DFT results

Compound, Space group, Case, Method, Remark, Result, experiment
orthorhombic Hf2ZrCrN4, Pmmm, -, r2SCAN meta-GGA, -, longitudinal wave speed c_L in a polycrystal 6.790 km/s; shear sound speed (polycrystalline) 3.970 km/s; Debye temperature from elastic constants 585.8 K, -
rhombohedral KNa2ScBr6, R3, -, HSE06 hybrid DFT, -, calculated widest DOS gap near the Fermi level E_F 4.851 eV; calculated occupied-unoccupied gap 4.851 eV, -
monoclinic zinc molybdate, -, "Ge substitutional on Mo, 1-in-4 replacement", GGA-PBEsol, -, substitutional energy 5.46 eV, -
hexagonal CaLaPt2Ni6B2, P6/mmm, "neutral Ni-on-B antisite, cell size N_atoms = 36", r2SCAN meta-GGA, -, mean radial shift ⟨Δr⟩ of the defect's first neighbours (negative if inward) 0.211 Å; largest displacement of a host atom 0.223 Å, -
monoclinic Sc4AsS2, P21/m, "Ge substitutional on As, 1-in-4 replacement", HSE06 hybrid DFT, -, DOS near E_F (about ±0.4 eV) 0.427 states/eV per atom, -
orthorhombic La5SnGe2, Fmmm, "neutral La vacancy (14-fold site), cell size N_atoms = 32", r2SCAN meta-GGA, -, mean radial shift ⟨Δr⟩ of the defect's first neighbours (negative if inward) -0.031 Å; largest displacement of a host atom 0.240 Å, -
trigonal PtSSe, P-3m1, "2D sheet, 1-layer slab", DFT-LDA, doubtful, E_vac − E_CBM 4.39 eV, -
Rb2AuCl, R-3m, -, HSE06 hybrid DFT, -, cell length a 4.836 Å; length of lattice vector c 24.24 Å, -
tetragonal BaPdSi3, I4mm, "Sb substitutional on Si (5-fold site), 1-in-15 replacement", GGA-PBEsol, -, substitutional energy -0.06 eV, -
LiC2HO2, P-1, "(010) surface, 9.4 Å film", HSE12, -, calculated minimum vertical band gap 5.227 eV, -
wolframite-type gallium tantalate, -, -, HSE06 hybrid DFT, -, calculated widest DOS gap near the Fermi level E_F 5.199 eV; calculated occupied-unoccupied gap 5.199 eV, "band gap = 4.61 eV (powder, diffuse reflectance)"
monoclinic HfZr2NbZn8, Cm, "neutral Hf-on-Zn antisite (site 3 of 4), cell size N_atoms = 36", DFT-LDA, -, DOS near E_F (about ±0.4 eV) 0.864 states/eV per atom, -
tetragonal Hf2TiGe2, P4/mbm, "neutral C interstitial defect, 30 atoms per supercell, pure elements as reference", HSE06 hybrid DFT, doubtful: it includes the strain energy of another functional's geometry, E_f -1.54 eV, -
monoclinic zinc tungstate(010), P21/c, t_film = 9.3 Å, r2SCAN+SOC, -, surface energy σ 0.19 J m⁻², -
orthorhombic Bi3NbO7, C2221, -, HSE06 hybrid DFT, -, calculated widest DOS gap near the Fermi level E_F 3.050 eV; calculated occupied-unoccupied gap 3.050 eV, -
tetragonal Ti2VO6, P42/mnm, "neutral H interstitial defect, cell size N_atoms = 36", r2SCAN meta-GGA, -, total magnetization of the cell 5 μ_B; maximum local spin moment 0.965 μ_B, -